Computed values

According to r2SCAN, CoPtNi₂Si₄ (Pm) has a density of states within about 0.2 eV of the Fermi level of 0.258 states/eV per atom. According to r2SCAN, Y₄Sb₃Te (Pmm2) has a formation energy of -1.42 eV/atom. According to PBEsol, a sheet of Mo2S3Te (remark: doubtful) has an electron affinity of 4.54 eV. According to PBEsol, Sc₂TaCo₂ (Cmmm) (remark: without LO-TO splitting) has a highest zone-center phonon of 214 cm-1. According to LDA, C (I4/mmm) has a density of states within about 0.2 eV of the Fermi level of 0.368 states/eV per atom and a mean Fermi velocity of 8.256 10⁵ m/s. At the optB88-vdW level, ZnAs2F12 (P-1) (at 3 GPa) shows a calculated band gap of 4.40 eV. At the LDA level, ZnSn₂O₃ (P4mm) shows a hole mass (harmonic mean over directions) of 0.843 m_e. At the PBEsol level, L10 VRh (uniaxial strain ∥ [100]: +1%) shows a volume of 13.3 Å³/atom. Experimentally, unstrained VRh (P4/mmm) has a volume of 13.58 Å³/atom (diffraction).